Calculated properties

Formula & Symmetry & System & Functional & Remark & Result & experimental value \\
\hline
MnZrO3 & R3c & biaxial ε∥ = +1.5%, (0001) plane & r2SCAN meta-GGA & - & volume 12 Å³ per atom & - \\
C10ZnMn2O10 & P-1 & - & r²SCAN+rVV10 & - & computed band gap 3.4 eV & - \\
RbKIn2P2O & I4mm & - & RPA@r²SCAN & - & formation energy -0.6 eV per atom & - \\
VPt3S8 & C2/m & - & rVV10 & - & formation energy -0.5 eV per atom & - \\
Ga5Sn3 & P4/mmm & - & DFT (PBEsol) & - & lowest optical phonon at the zone centre (negative if imaginary) 23.31 cm⁻¹ & - \\
Nb5Ta & P-62m & using the Hf5Ta cell parameters & DFT (PBEsol) & - & density of states within about 0.2 eV of the Fermi level 1.744 states/eV per atom & - \\
VCr7 & I4/mmm & - & SevenNet-l3i5 (machine-learned potential) & - & shear modulus (Hill average) 79.54 GPa; Young's modulus (Hill average) 215.4 GPa; elastic constant C11 363.2 GPa; elastic constant C12 159.5 GPa; elastic constant C13 209.5 GPa; elastic constant C33 333.9 GPa & - \\
Ru2Ni4CoCu & C222 & - & MACE-MPA-0 (machine-learned potential) & - & shear modulus (Hill average) 102.9 GPa; Young's modulus (Hill average) 266.5 GPa; Poisson's ratio (Hill average) 0.295; longitudinal speed of sound in a polycrystal 6.027 km/s; transverse speed of sound in a polycrystal 3.247 km/s; elastic Debye temperature 472.7 K & - \\
In3Al5PAs7 & R3m & - & r2SCAN meta-GGA & - & lattice constant a 4.104 Å; lattice constant c 80.78 Å; density 4.375 g/cm³; mean distance to the nearest neighbour 2.487 Å & - \\
BaSnCl4 & P4/mmm & - & AM05 & - & volume 30 Å³ per atom & - \\
CaCu3SiGe3O12 & R-3 & - & r2SCAN meta-GGA & - & computed band gap 1.9 eV & - \\
YbIn2O4 & C2/m & +3% shear strain between [0001] and [1-100] & HSE06 hybrid DFT & 4f levels left out & computed band gap 1.9 eV & - \\
Bi2SSe2 & C2/m & pressure: 0.5 GPa & r²SCAN+rVV10 & - & mean electron effective mass 0.21 electron masses & - \\
Mg4Li3Ge & R-3m & - & r2SCAN meta-GGA & - & density of states within about 0.2 eV of the Fermi level 0.317 states/eV per atom & - \\
FeCo4Cu3 & Pmmm & - & PET-OMat-S (machine-learned potential) & - & volume 11 Å³ per atom & - \\
GeAsSe & Pnna & +3% uniaxial strain along [100] & PET-MAD-S 1.6+D3(BJ) (machine-learned potential) & - & volume 26 Å³ per atom & unstrained GeAsSe (Pnna): volume 24.94 Å³/atom (diffraction) \\